Computed values

Calculations on CdHgPBr [Pmm2] (at 8 GPa) with PBEsol yield a cell length a of 4.528 angstrom, a cell length b of 4.511 angstrom, a c lattice constant of 4.714 angstrom, a ρ_calc of 7.309 g/cm^3, an average nearest-neighbor distance ⟨d_NN⟩ of 2.466 angstrom and a distance from cadmium to the closest atom in its first coordination shell of 2.425 angstrom.
With PBE, we obtain for rhombohedral NbMoAl10 [No. 148] (uniaxial strain ε = -1% along [0001]) a density of states N(E) averaged over approximately E_F ± 0.4 eV of 0.215 states/eV per atom.
With TPSS, we obtain for orthorhombic Ca2Pd2Ge [No. 43] a density of states N(E) averaged over approximately E_F ± 0.2 eV of 0.310 states/eV per atom.
In experiments on Cu2HgSiTe4 (I-42m), a = 6.092, c = 11.831 Å (tetragonal) and the density is 6.5416 g/cm³ (tetragonal, calculated from X-ray cell). Calculations on stannite Cu2HgSiTe4 [No. 121] with r²SCAN yield a cell length a of 6.152 angstrom, a c lattice constant of 11.85 angstrom, a ρ_calc of 6.415 g/cm^3 and an average nearest-neighbor distance ⟨d_NN⟩ of 2.597 angstrom.
Calculations on monoclinic MnBr2 [No. 12] ((001) plane strained biaxially by +0.8%) with MS2 yield a total magnetic moment per atom of 0.00 μB/atom.
With r²SCAN, we obtain for rhombohedral LiNiF3 [No. 148] a maximum local spin moment of 1.750 μ_B.
With r²SCAN, we obtain for cubic Al4As3P [No. 215] a lowest Γ-point phonon frequency excluding acoustic modes (imaginary reported as negative) of 109.1 cm^-1.
Calculations on cubic ScAl3N4 [No. 215] with rVV10 yield a conduction-band effective mass of 0.74 m₀.
With PBEsol, we obtain for Sc4AlInN6 [C2/m] (-0.5% uniaxial strain along [010]) a cell length a of 5.474 angstrom, a cell length b of 9.321 angstrom, a c lattice constant of 5.466 angstrom, a ρ_calc of 5.128 g/cm^3, an average nearest-neighbor distance ⟨d_NN⟩ of 2.158 angstrom and a distance from nitrogen to the closest atom in its first coordination shell of 2.072 angstrom.
Calculations on La2YLuO6 [P3m1] (+0.5% uniaxial strain along [0001]) with PBE (remark: doubtful) yield a hole conductivity effective mass (directional harmonic mean) of 1.216 m₀.
Calculations on hexagonal Y2InGaO6 [No. 187] (uniaxial strain ε = -1% along [1-100]) with PBEsol yield a conduction-band effective mass of 0.37 m₀.
With PBE, we obtain for monoclinic SnSiGe2 [No. 12] ((001) plane strained biaxially by -1%) a cell length a of 13.74 angstrom, a cell length b of 4.120 angstrom, a c lattice constant of 7.260 angstrom, a ρ_calc of 4.786 g/cm^3, an average nearest-neighbor distance ⟨d_NN⟩ of 2.475 angstrom and a distance from germanium to the closest atom in its first coordination shell of 2.414 angstrom.
With r²SCAN+rVV10, we obtain for hexagonal GaB3N2P2 [No. 187] (remark: doubtful: the gap is so narrow that the bands may be inverted) a conduction-band effective mass of 0.09 m₀.
Calculations on tetragonal YSc2InN4 [No. 119] with MACE-MPA-0 (machine-learned potential) yield a shear modulus (VRH average) of 123.7 GPa, a polycrystalline Young's modulus (Hill) of 302.5 GPa, an elastic constant C11 of 342.9 GPa, an elastic constant C12 of 100.5 GPa, an elastic constant C13 of 111.8 GPa and an elastic constant C33 of 305.4 GPa.
Calculations on Ru3Pt [P-6m2] (-1.5% biaxial strain in the (0001) plane, other dimensions held) with PBEsol yield a density of states N(E) averaged over approximately E_F ± 0.2 eV of 1.010 states/eV per atom, an E_strained − E_unstrained of 16.27 meV atom⁻¹ and a mean biaxial stress (tension positive) of -12.82 GPa.
Calculations on cubic Pb2FeBiO6 [No. 225] (P = 2.5 GPa) with PBEsol (remark: not the ground state) yield a density of states N(E) averaged over approximately E_F ± 0.2 eV of 0.220 states/eV per atom, a spin polarisation of the electronic states near the Fermi level of -78.44 % and a maximum local spin moment of 2.315 μ_B.
With r²SCAN, we obtain for orthorhombic HfTiN [No. 65] (uniaxial strain ε = -1% along [100]) a density of states N(E) averaged over approximately E_F ± 0.2 eV of 0.426 states/eV per atom, an E_strained − E_unstrained of 1.511 meV atom⁻¹ and an applied uniaxial stress (σ > 0 for tension) of -3.479 GPa.
With PBEsol, we obtain for rhombohedral AgCrSe2 [No. 160] (AFM, alternating (10-11) planes) a ρ_calc of 6.603 g/cm^3 and an average nearest-neighbor distance ⟨d_NN⟩ of 2.501 angstrom.
With PBEsol, we obtain for tetragonal HfZr2TiO8 [No. 121] ((110) plane strained biaxially by -3%) a cell length a of 5.035 angstrom, a c lattice constant of 10.05 angstrom, a ρ_calc of 7.009 g/cm^3, an average nearest-neighbor distance ⟨d_NN⟩ of 1.970 angstrom, a distance from hafnium to the closest atom in its first coordination shell of 2.109 angstrom and a maximum first-shell Hf–neighbour separation r_max of 2.212 angstrom.
With PBE, we obtain for tetragonal ScInN2 [No. 123] (remark: without LO-TO splitting) a highest phonon wavenumber at q = 0 (without LO–TO splitting) of 492 cm^-1.
Experiment gives unstrained InNbO4 (P2/c) a volume of 11.96 Å³/atom (diffraction). With LDA, we obtain for orthorhombic InNbO4 [No. 65] ((001) plane strained biaxially by +2%) an average volume per atom of 12.5 Å³/atom.
Experimentally, Mn (I-43m) has a volume of 12.21 Å³/atom (298 K, diffraction). With MEAM (force field), we obtain for Mn [P4132] an average volume per atom of 12.6 Å³/atom.
With PBE+U, we obtain for trigonal GdCrTeO6 [No. 163] a cell length a of 5.206 angstrom and a c lattice constant of 9.995 angstrom.
Experimentally, SnO2 (P42/mnm) at ambient pressure has a volume of 11.92 Å³/atom (diffraction). Calculations on rutile SnO2 (P = 8 GPa) with PBE+D3(BJ) yield an average volume per atom of 11.9 Å³/atom.